[r2SCAN] CoFeBaP₂ in I-4m2: computed VBM–CBM gap = 0.0 eV
[r2SCAN] Bi₂CdMgK₂ in P-4m2: effective mass of electrons = 0.06 m_e
[r2SCAN] AgAl5 in C2/m: ρ = 4.127 g/cm^3, mean distance to the closest neighbouring atom = 2.825 angstrom, unit-cell parameter a = 4.893 angstrom, unit-cell parameter b = 8.510 angstrom, unit-cell parameter c = 4.966 angstrom, conventional-cell β = 109.1 deg
[r2SCAN] InScYN₃ in P3m1 (remark: doubtful): harmonic mean of the directional hole effective masses = 0.435 m_e
[WC] Ga₆NbTi in P4/mmm: DOS near EF (about ±0.2 eV) = 0.234 states/eV per atom
[CHGNet 0.3.0 (machine-learned potential)] SrCaLa4In2N2 in I4/mmm, +2.4% uniaxial strain along [110] (remark: without LO-TO splitting): ω_max(Γ) = 299 1/cm
[r2SCAN] SnAg₃ in P6₃/mmc: DOS near EF (about ±0.2 eV) = 0.262 states/eV per atom
[LDA] CdP₂ in P-3m1 (remark: doubtful: it relaxed to a cell whose proportions differ from the given one's by over 8%; without LO-TO splitting): ω_max(Γ) = 518 1/cm [observed: CdP2 (P43212): highest zone-centre phonon = 465.7 cm⁻¹ (single crystal, infrared reflectance)]
[HSE06] Sc2SnAs in R-3m: computed VBM–CBM gap = 0.0 eV
[LDA (VWN)] ZnCo₄ in I4/m, P = 8 GPa: computed VBM–CBM gap = 0.0 eV
[LDA] Zn₃AgKS₄ in Cm (remark: doubtful): harmonic mean of the directional hole effective masses = 0.643 m_e
[r2SCAN] Na₅H₄F in R-3m: computed Eg (direct) = 4.945 eV
[GLLB-SC] HgNa₂Se₂ in I4/mmm, biaxial ε∥ = -0.8%, (001) plane: computed VBM–CBM gap = 2.5 eV
[PBEsol] La2C2N4IBr in Pm: V/N = 17 Å³ per atom
[r2SCAN+rVV10] Pt₃Fe₃Sb₂As in P-6, lattice parameters set to Fe₃Ni₃Sb₂As values: total magnetic moment per atom = 0.9 μB/atom
[HSE06] LaBaS₂F in P4/nmm, biaxial ε∥ = -0.5%, (100) plane: unit-cell parameter c = 14.62 angstrom, ρ = 4.601 g/cm^3, mean distance to the closest neighbouring atom = 2.685 angstrom, shortest La–neighbor distance in the first coordination shell = 2.587 angstrom, distance from lanthanum to the furthest atom in its first coordination sphere = 2.587 angstrom, lattice strain Δd/d0 of the (100) planes = 0.347 %